We ran r²SCAN on C14 Laves phase Mg2Cu3Si and found that its mass density is 5.31 g cm⁻³, its energy above the convex hull of competing phases is -79 meV atom⁻¹, its cohesive energy per atom is 3.54 eV/atom and its N(EF) is 0.22 per eV per atom.

In the lab, ScAs (Fm-3m) shows a formation enthalpy of -268 kJ/mol (298 K, thermochemical tables). We ran GGA-PBE on rock-salt ScAs and found that its E_form is -1.4 eV/atom.

We ran GGA-PBE on NpB2 (space group P6/mmm) and found that its E_form is -0.4 eV/atom.

We ran r²SCAN on Li2Sr3Ni3P2 (space group R-3m) and found that its cell volume per atom is 20 Å³/atom.

When tetragonal AcRhSi3 (space group I4mm, #107) is calculated with r²SCAN, the mass density is 7.27 g cm⁻³, the energy above the convex hull of competing phases is -67 meV atom⁻¹, the cohesive energy per atom is 5.38 eV/atom and the N(EF) is 0.34 per eV per atom.

When Be2SiO4 (R-3) is measured, the volume is 8.75 Å³/atom (298 K, diffraction). When Be2SiO4 (space group I-42d) is calculated with GGA-PBEsol, the cell volume per atom is 8 Å³/atom.

We ran VASP (PBEsol with hybrid band edges) on 4H-SiC, doped with 10^19.35 cm⁻³ Al, grown at 1250 °C with anion share 1 and found that its log10 p (cm^-3) is 16.82, its log10 of the compensating charge density in e/cm³ is 16.83 and its thermodynamic supersaturation is 0.364 eV.

We ran HSE06 on ellisite (Tl3AsS3) and found that its calculated bandgap energy is 1.7 eV.

When hexagonal Cu3Ta7O19 (space group P6_3/m, #176) is calculated with r²SCAN, the E_form is -2.7 eV/atom.

We ran HSE06 on monoclinic NaOH (space group P2_1, #4) and found that its calculated bandgap energy is 5.7 eV.

When cubic Mg4Cu3Sb4 (space group P-43m, #215) is calculated with r²SCAN, the cell volume per atom is 21 Å³/atom.

We ran r2SCAN+rVV10 on orthorhombic Ca3AsN and found that its mass density is 3.29 g cm⁻³, its energy above the convex hull of competing phases is -139 meV atom⁻¹ and its cohesive energy per atom is 4.23 eV/atom.

When TlLaI (space group R-3m) is calculated with r²SCAN, the E_form is -1.1 eV/atom.

When orthorhombic NaSr2Pd2 (space group Immm, #71) is calculated with r²SCAN, the mass density is 5.07 g cm⁻³, the energy above the convex hull of competing phases is 67 meV atom⁻¹, the cohesive energy per atom is 2.99 eV/atom and the N(EF) is 0.38 per eV per atom.

Experiment gives SrGeO3 (Pm-3m) a band gap of 2.7 eV (cubic perovskite) and a smallest direct gap of 3.5 eV (cubic perovskite). We ran QSGW with the vertex on perovskite SrGeO3 and found that its bandgap Eg (QSGW + vertex) is 3.40 eV and its minimum direct band gap from QSGW with vertex corrections is 4.11 eV.

We ran r²SCAN on rhombohedral SrSiF6 (space group R-3m, #166) and found that its calculated bandgap energy is 8.7 eV.